{"compound": "wurtzite CdSe", "space_group": "P63mc", "system": "-1% uniaxial strain along [0001]", "method": "rev-vdW-DF2", "volume [Å³ per atom]": 29.7, "observed": "unstrained CdSe (P63mc): volume 28.05 Å³/atom (diffraction)"}
{"compound": "LaMn₄Al₈", "space_group": "I4/mmm, No. 139", "system": "-1.5% biaxial strain in the (001) plane", "method": "PBEsol", "calculated band gap [eV]": 0.00}
{"compound": "rutile ruthenium(IV) oxide", "system": "+2.4% biaxial strain in the (001) plane", "method": "PBEsol", "density of states within about 0.2 eV of the Fermi level [states/eV per atom]": 0.697, "energy relative to the unstrained cell [meV/atom]": 13.95, "mean in-plane stress, positive in tension [GPa]": 8.802}
{"compound": "CsRbTiBr₃I₃", "space_group": "C2, No. 5", "method": "PBE", "remark": "doubtful", "electron effective mass [electron masses]": 1.70}
{"compound": "LiMn2Te4", "space_group": "Fd-3m", "system": "spins ferromagnetic", "method": "HSEsol", "largest spin moment on one atom [μB]": 4.112}
{"compound": "B2 AuMg", "method": "rVV10", "volume [Å³ per atom]": 18.3, "observed": "volume 17.48 Å³/atom (diffraction)"}
{"compound": "BaFeF₄", "space_group": "Cmc2₁, No. 36", "system": "no spin", "method": "PBE", "remark": "doubtful: the gap is so narrow that the bands may be crossed or inverted", "calculated band gap [eV]": 0.07}
{"compound": "Cs₂PdF₄", "space_group": "I4/mmm, No. 139", "method": "PBEsol", "density of states within about 0.2 eV of the Fermi level [states/eV per atom]": 0.240}
{"compound": "LiBiO₃ (lithium bismuthate)", "space_group": "R3̄c, No. 167", "method": "PBE+D3", "bulk modulus [GPa]": 100}
{"compound": "Mg₂Pb (magnesium plumbide)", "space_group": "Fm3̄m, No. 225", "system": "+3% uniaxial strain along [001]", "method": "WC+SOC", "density of states within about 0.2 eV of the Fermi level [states/eV per atom]": 0.151, "mean Fermi velocity [10⁵ m/s]": 5.199}
{"compound": "CsC₈ (cesium graphite)", "space_group": "Fddd, No. 70", "method": "PBE", "remark": "doubtful", "density of states within about 0.4 eV of the Fermi level [states/eV per atom]": 0.188}
{"compound": "AuNi₂Sn", "space_group": "Amm2, No. 38", "method": "MACE-MPA-0 (machine-learned potential)", "volume [Å³ per atom]": 15.2}
{"compound": "PdAl", "space_group": "Pm3̄m, No. 221", "system": "on the lattice of NiAl", "method": "PBE", "density of states within about 0.2 eV of the Fermi level [states/eV per atom]": 0.279, "mean Fermi velocity [10⁵ m/s]": 11.08}
{"compound": "InGa₃O₆", "space_group": "Cm, No. 8", "method": "PBE", "remark": "doubtful", "hole mass (harmonic mean over directions) [m_e]": 0.636}
{"compound": "Pt₂GeSi", "space_group": "Pm, No. 6", "system": "on the lattice of Ni2GeSi", "method": "PBE", "density of states within about 0.4 eV of the Fermi level [states/eV per atom]": 0.129}
{"compound": "MoP (molybdenum phosphide)", "space_group": "P6̄m2, No. 187", "system": "at 10 GPa", "method": "PBE", "density of states within about 0.2 eV of the Fermi level [states/eV per atom]": 0.371, "mean Fermi velocity [10⁵ m/s]": 6.445}
{"compound": "Pb2ZrTiO6", "space_group": "Pmm2", "method": "LDA", "remark": "without LO-TO splitting", "highest zone-center phonon [cm⁻¹]": 741}
{"compound": "Ca2RuO4", "space_group": "Cmce", "system": "-1% biaxial strain in the (001) plane", "method": "r2SCAN", "magnetic moment [μB per atom]": 0.29}
{"compound": "SrLa", "space_group": "Pm3̄m, No. 221", "method": "MS2", "density of states within about 0.2 eV of the Fermi level [states/eV per atom]": 1.596, "mean Fermi velocity [10⁵ m/s]": 2.702}
{"compound": "BaPbZr₂O₆", "space_group": "P4/mmm, No. 123", "method": "SevenNet-l3i5 (machine-learned potential)", "remark": "without LO-TO splitting", "highest zone-center phonon [cm⁻¹]": 705}
{"compound": "AlRuO3", "space_group": "Pm-3m", "method": "MACE-MPA-0 (machine-learned potential)", "remark": "not the ground state", "formation energy [eV per atom]": -1.16}
{"compound": "Sr₂Zr₂Ni₃O₈", "space_group": "I4/mmm, No. 139", "method": "LDA", "density of states within about 0.4 eV of the Fermi level [states/eV per atom]": 0.503}
{"compound": "TaTiO₄", "space_group": "Cmmm, No. 65", "system": "+0.75% biaxial strain in the (100) plane", "method": "PBE", "magnetic moment [μB per atom]": 0.12}
{"compound": "SrHfBi2Sb4", "space_group": "P4/mmm", "system": "+1% biaxial strain in the (001) plane", "method": "PBEsol", "strain normal to the (001) plane [%]": -1.590}